First-principles data

Crystal  Symmetry  System  Method  Remark  Result  expt.
Ga5P4As  Imm2  -  DFT (LDA)  -  enthalpy of formation -0.37 eV atom⁻¹  -
Ge7Si3C4  R3m  -  PET-MAD-S 1.6 (machine-learned potential)  without LO-TO splitting  highest Γ-point phonon frequency 864 cm-1  -
FeSbS  Pmn21  -  TASK  -  theoretical VBM–CBM gap 0.00 eV  -
CdAl2Te4  P-42m  -  DFT-PBEsol  without LO-TO splitting  highest Γ-point phonon frequency 345 cm-1  -
TiNbCoAl5  P4/mmm  -  HISS  -  theoretical VBM–CBM gap 0.00 eV  -
Au2Al2SeS3  C2  -  HLE17  -  me* 0.31 m0  -
SbBr3  P-1  at 1 GPa  rVV10  without LO-TO splitting  highest Γ-point phonon frequency 187 cm-1  -
Na3BiS4  I-42m  on the lattice of Ag3BiS4  DFT-r2SCAN  -  theoretical VBM–CBM gap 1.76 eV  -
wurtzite indium arsenide  -  -  DFT-PBEsol  without LO-TO splitting  highest Γ-point phonon frequency 211 cm-1  InAs (P63mc): highest zone-centre phonon 217.2 cm⁻¹ (nanostructure, 78 K, Raman scattering)
Sn2ZnO3  C2/m  -  MACE-MPA-0 (machine-learned potential)  -  volume 16.9 Å3/atom  -
MgCdZn2S4  R3m  -1.2% uniaxial strain along [11-20]  DFT-PBEsol  -  total energy per atom referenced to zero strain 0.650 meV/atom; applied uniaxial stress (σ > 0 for tension) -0.814 GPa  -
pyrite-type zinc peroxide  -  -  r²SCAN+D4  -  static k value 9.7  -
CsRb2NbSe3Te  Cm  -  MACE-MPA-0 (machine-learned potential)  -  bulk modulus B 14 GPa  -
Mn2RuAl3  P4/mmm  -  DFT-PBEsol  without LO-TO splitting  highest Γ-point phonon frequency 352 cm-1  -
hexagonal germanium dioxide  -  -0.8% uniaxial strain along [1-100]  DFT-r2SCAN  -  static k value 5.9  unstrained GeO2 (P42/mnm): static permittivity 14.5 (single crystal, in the basal plane, infrared reflectance)
Zn5S2Te3  R3m  -  BEEF-vdW  -  hole conductivity effective mass (directional harmonic mean) 0.228 m0  -
PdCoO2 delafossite  -  +1% uniaxial strain along [0001]  PET-OMat-S (machine-learned potential)  -  min. optical phonon freq. at Γ (imag. as negative) 156.1 cm-1  -
LaAlSe2  P21/m  -  DFT-r2SCAN  -  me* 0.39 m0  -
Sr2Mg2PdPtSi4  C222  +2.25% biaxial strain in the (100) plane  DFT (LDA)  -  electronic DOS in a window of about ±0.2 eV centered on the Fermi energy 0.316 states/eV per atom; total energy per atom referenced to zero strain 10.75 meV/atom; average in-plane stress (tensile positive) 3.970 GPa  -
ScCoZn  Imma  -  DFT-HSE06  -  θD from the mean sound velocity 378.8 K  -
YMg3Pt4Sb4  P-43m  -  DFT-PBEsol  -  volume 21.4 Å3/atom  -
Sr2SbSnAs  P21/m  -  PET-MAD-S 1.6 (machine-learned potential)  -  volume 34.6 Å3/atom  -
CuHf2P3  P-4m2  -  DFT-PBEsol  -  volume 15.9 Å3/atom  -
HgP2  Pna21  +0.75% uniaxial strain along [001]  r²SCAN+D4+SOC  -  total energy per atom referenced to zero strain 0.280 meV/atom; applied uniaxial stress (σ > 0 for tension) 0.534 GPa  -